wurtzite CdO, biaxial ε_∥ = +1.5%, (10-10) plane | HSE06 | calculated direct band gap: 1.069 eV | energy relative to the unstrained structure: 2.213 meV atom⁻¹ | average in-plane stress (tensile positive): 1.458 GPa [experiment: unstrained CdO (Fm-3m): smallest direct gap 2.28 eV (100 K, thermoreflectance)]
orthorhombic AsCa4NTe (space group Cmcm, #63) | HISS | calculated direct band gap: 2.225 eV
4H-SZn (space group P63mc, #186), biaxial ε_∥ = +3.6%, (0001) plane | MN15 | calculated direct band gap: 4.552 eV [experiment: unstrained SZn (4H, P63mc): band gap 3.85 eV]
rhombohedral N3WY (space group R3c, #161) | DD-PBE0+SOC | calculated direct band gap: 2.117 eV
BeS (space group P42/mnm) | GW (G0W0 from r2SCAN) | calculated direct band gap: 5.646 eV
rhombohedral AuPSr2 (space group R3m, #160) | HSE06 | calculated direct band gap: 1.054 eV
monoclinic SeTe7W4 (space group Cm, #8), uniaxially strained by -1.6% along [001] | HSE06 | calculated direct band gap: 1.345 eV
CdAlGaSe3Te (space group P1), +3% biaxial strain in the (100) plane | PBEsol | calculated direct band gap: 1.435 eV
AlPbO3 (space group P-31m) | PBEsol | calculated direct band gap: 0.195 eV
tetragonal Ba4O5Pb (space group I4, #79), biaxial ε_∥ = +3%, (001) plane | HSE06 | calculated direct band gap: 3.934 eV
CuGa3P2Se2 (space group P-4m2) | SG4 | calculated direct band gap: 0.504 eV
KScS2 (space group P-3m1) | BEEF-vdW | calculated direct band gap: 2.332 eV